Al2SeS (P-6m2) was studied in PBE+D3(BJ), where its ΔHf equals -0.8 eV/atom.
Within PBEsol, Ag₂NbO₆Ta (No. 146) (remark: doubtful: it includes the strain energy of another functional's geometry) is found to have a ΔHf of -1.9 eV/atom.
O₈Si₂TiZr (No. 119) was studied in PBEsol, where its ΔHf equals -3.1 eV/atom.
Ba3HfTi2O9 (Cm) was studied in PBEsol, where its ΔHf equals -3.3 eV/atom.
Measurements on CZr (Fm-3m) find a formation enthalpy of -1.03 eV/atom (298 K). Within r2SCAN, CZr (No. 194) is found to have a ΔHf of -0.9 eV/atom.
When CuTi (P4/nmm) is measured, the formation enthalpy is -22.25 kJ/mol (calorimetry). CuTi (No. 166) was studied in MACE-MPA-0 (machine-learned potential), where its ΔHf equals 0.1 eV/atom.
Within LDA, BaBi₂Mg₂ (No. 164) is found to have a ΔHf of -0.7 eV/atom.
Within SCAN, GeO₈Si₂Sn (No. 10) (remark: doubtful: it includes the strain energy of another functional's geometry) is found to have a ΔHf of -2.3 eV/atom.
GeSb₂Se₄ (No. 119) was studied in PET-OMat-S (machine-learned potential), where its ΔHf equals -0.2 eV/atom.
Within PBEsol, Nd₂NiO₄ (No. 139) is found to have a ΔHf of -2.7 eV/atom.
Ge₄In₂O₁₁ (No. 2) was studied in MACE-MPA-0+D3(BJ) (machine-learned potential), where its ΔHf equals -1.7 eV/atom.
GaInP₂ (No. 156) was studied in PET-MAD-S 1.6 (machine-learned potential), where its ΔHf equals -0.4 eV/atom.
Within PBEsol, Ge₄NiPd₂Ru (No. 6) is found to have a ΔHf of -0.4 eV/atom.
CuO₂Sc (No. 187) was studied in PBEsol, where its ΔHf equals -2.1 eV/atom.
F₃Ni₂P₃Ti₂ (No. 146) was studied in PBE, where its ΔHf equals -1.3 eV/atom.
Zn4SSe2Te (P3m1) was studied in SevenNet-0 (machine-learned potential), where its ΔHf equals -0.6 eV/atom.